Calculated properties

WZ aluminium arsenide, +1.5% (0001) biaxial strain by PBE+D2 -> calculated E_g (direct) 1.503 eV [observed: unstrained AlAs (zincblende, F-43m): smallest direct gap 3.03 eV (300 K, excitonic gap, photoluminescence)]
tetragonal O5 W1 Zr1 (I4mm), pressurized to 6 GPa by DFT-PBE -> calculated E_g (direct) 1.542 eV
monoclinic Hf1 S1 Se1 (C2/m), sheared by +1.5% between the [010] and [001] axes by GW (G0W0@PBE) -> calculated E_g (direct) 1.156 eV
cubic barium metatitanate (Pm-3m) by GLLB-SC -> calculated E_g (direct) 3.778 eV [observed: band gap 3.41 eV (thermal gap from high-temperature equilibrium conductivity (above 600 C), conductivity minimum vs PO2)]
orthorhombic anhydrous lithium hydroxide (Cmcm) by PBE+D3(BJ) -> calculated E_g (direct) 3.952 eV
Pt1 S4 Se4 Sn2 Zr1, nanosheet, in-plane uniaxial ε = +3%, ⊥ shortest lattice translation by PBE0@PBE -> calculated E_g (direct) 1.667 eV
MgGeO2 (P4mm), on the lattice of MgSnO2 by PBE0@PBE -> calculated E_g (direct) 4.124 eV
tetragonal Hf1 La1 Li1 O6 Zr1 (I-4) by HSE06@PBE -> calculated E_g (direct) 5.783 eV
MoSTe, sheet, -2% biaxial strain in its plane by HSE06@PBE -> calculated E_g (direct) 2.143 eV
Bi2Se2Te, sheet, -0.75% biaxial strain in its plane by PBEsol+D3(BJ) -> calculated E_g (direct) 1.374 eV
trigonal Al2 Ga1 In3 N6 (P3m1) by DFT-PBEsol -> calculated E_g (direct) 0.200 eV
YSc3GaN5 (Cm) by DFT-PBE -> calculated E_g (direct) 1.232 eV
Sr2ZrSnO6 (I4/m), +1.5% biaxial strain in the (001) plane by PBE0@PBE -> calculated E_g (direct) 6.610 eV
BaNCTeCl (P21/m), +2.4% biaxial strain in the (100) plane by mBJ -> calculated E_g (direct) 3.554 eV
cubic Ge1 O6 Sr2 Zr1 (Fm-3m) by PBE+U -> calculated E_g (direct) 4.282 eV
rhombohedral Bi1 Li7 O6 (R3) by DFT-PBE -> calculated E_g (direct) 2.375 eV
trigonal Al1 Ba1 Ge1 H1 (P3m1), uniaxially strained by -2.25% along [0001] by PBE0@PBE -> calculated E_g (direct) 2.145 eV
MoCrS2Se2 (P3m1), -2.4% biaxial strain in the (0001) plane by rev-vdW-DF2 -> calculated E_g (direct) 0.810 eV
rutile SnO2 (P42/mnm), +1% uniaxial strain along [100] by HSE06@PBE -> calculated E_g (direct) 2.705 eV [observed: unstrained SnO2 (rutile, P42/mnm): band gap 3.7 eV]
orthorhombic Br3 Cs2 I3 Sn1 (Fmm2), sheared by +4.5% between the [001] and [010] axes by DFT-PBE -> calculated E_g (direct) 0.325 eV [observed: unstrained Br3 Cs2 I3 Sn1 (cubic, Fm-3m): band gap 1.43 eV]
rutile titanium(IV) oxide (P42/mnm), under biaxial strain of +1% in the (001) plane, other dimensions fixed by DFT-HSE06 -> calculated E_g (direct) 3.373 eV [observed: unstrained TiO2 (rutile, P42/mnm): smallest direct gap 3.2 eV]
rutile germanium(IV) oxide (P42/mnm), uniaxially strained by +2% along [100] by GW (G0W0@LDA) -> calculated E_g (direct) 3.641 eV [observed: unstrained GeO2 (rutile, P42/mnm): band gap 4.68 eV (10 K, optical absorption)]
Na2O (Fm-3m) by HSE06@PBE -> calculated E_g (direct) 3.508 eV
sodium tetrachlorobismuthate, nanosheet by DFT-r2SCAN -> calculated E_g (direct) 3.430 eV